Calculated properties

compound; space group; case; method; remark; result; experimental value
LuScF6; Fm-3m; -; PBE0; -; "theoretical minimum direct energy gap 10.23 eV; mass density 3.86 g/cm3; energy above the lowest-energy combination of other phases -1 meV/atom"; -
Cu2 Mn1 Te2; C2/m, monoclinic; -; HSE06; -; theoretical minimum direct energy gap 1.41 eV; -
YZn3P3; R3m; -; HSE06; -; theoretical minimum direct energy gap 1.99 eV; -
ordered Cs₀.₅Rb₀.₅Br; R3̄m, rhombohedral; -; HSE06; -; theoretical minimum direct energy gap 5.53 eV; -
Cs2WSe4; Pnma; -; HSE06; -; "theoretical minimum direct energy gap 2.26 eV; theoretical band-gap energy (incl. SOC) 2.23 eV"; -
Na1 O5 Ti1 V1; Pmn2₁, orthorhombic; -; r²SCAN+rVV10; -; theoretical minimum direct energy gap 2.62 eV; -
Ag1 Cl2 Cs1; P4/nmm, tetragonal; -; HSE06; -; theoretical minimum direct energy gap 4.11 eV; -
molybdenum(II) chloride (MoCl₂); I4/mmm, tetragonal; -; r²SCAN+U+rVV10; -; theoretical minimum direct energy gap 2.21 eV; -
O5 Re1 Sb2; C2, monoclinic; -; PBEsol; -; theoretical minimum direct energy gap 0.21 eV; -
Al2SiO2N2; Pm; -; r2SCAN; -; theoretical minimum direct energy gap 2.91 eV; Al2SiO2N2 (beta-sialon, P63/m): band gap = 5.0 eV (ceramic)
Ba1 Ca1 O6 Zr2; R3, rhombohedral; -; HSE06; -; theoretical minimum direct energy gap 5.52 eV; -
Ge1 S4 Tl4; Cc, monoclinic; -; HSE06; -; theoretical minimum direct energy gap 2.66 eV; -
Ba1 F7 Ti1 V1; Cc, monoclinic; -; r2SCAN; -; theoretical minimum direct energy gap 0.59 eV; -
NdPS4; I41/acd; -; HSE06; 4f levels left out; theoretical minimum direct energy gap 3.32 eV; -
La6 Mn4 O7 P4; P4̄m2, tetragonal; -; HSE06; -; "theoretical minimum direct energy gap 1.75 eV; mass density 5.49 g/cm3"; -
Ba3 S6 Tm2; R3̄c, rhombohedral; -; HSE06; 4f levels left out; theoretical minimum direct energy gap 3.32 eV; -
Br5 Kr2 Nb1; P1̄, triclinic; ISPIN = 1; r²SCAN+rVV10; -; theoretical minimum direct energy gap 1.93 eV; -
Ni3 O4; Cmmm, orthorhombic; -; r²SCANh; -; "theoretical minimum direct energy gap 1.78 eV; mass density 5.84 g/cm3"; -
NaSbS2; C2; -; HSE06; -; theoretical minimum direct energy gap 1.88 eV; NaSbS2 (alloy, Fm-3m): smallest direct gap = 2.0 eV (film, optical absorption)
Ca2 H6 Ru1; Fm3̄m, cubic; -; HSE06; -; theoretical minimum direct energy gap 3.91 eV; -
cryolite-type sodium hexafluoroferrate; -; -; r2SCAN; -; theoretical minimum direct energy gap 2.88 eV; -
Co2 O4 Rb1; I4̄, tetragonal; -; HSE06; -; "theoretical minimum direct energy gap 2.82 eV; mass density 3.53 g/cm3; energy above the lowest-energy combination of other phases 99 meV/atom"; -
calcium orthostannate (Ca₂SnO₄); Pbam, orthorhombic; -; HSE06; -; theoretical minimum direct energy gap 4.57 eV; band gap = 5.05 eV
Ca1 F7 Hf1 Tl1; Cmcm, orthorhombic; -; HSE06; -; theoretical minimum direct energy gap 6.77 eV; -
lead indium tantalate (Pb₂InTaO₆); Fm3̄m, cubic; -; HSE06; -; "theoretical minimum direct energy gap 3.73 eV; mass density 9.73 g/cm3"; -
In2 P2 Zn1; P6̄m2, hexagonal; -; HSE06; -; theoretical minimum direct energy gap 1.44 eV; -
K2 Mg1 S4 Si1; I4̄, tetragonal; -; HSE06; -; theoretical minimum direct energy gap 4.85 eV; -
Be1 Cu1 In1 S3; Cc, monoclinic; -; HSE06; -; theoretical minimum direct energy gap 2.21 eV; -
suredaite (PbSnS₃); -; -; PBE; -; theoretical minimum direct energy gap 1.13 eV; band gap = 1.05 eV (orthorhombic)
C₂H₆SBr₂; P2₁/m, monoclinic; -; r²SCAN+D4; -; theoretical minimum direct energy gap 2.02 eV; -
Au1 Na1 Se2; P2₁/c, monoclinic; -; HSE06; -; theoretical minimum direct energy gap 1.70 eV; -
Ag3BiS3; P-1; -; r²SCAN+D4; -; theoretical minimum direct energy gap 1.44 eV; -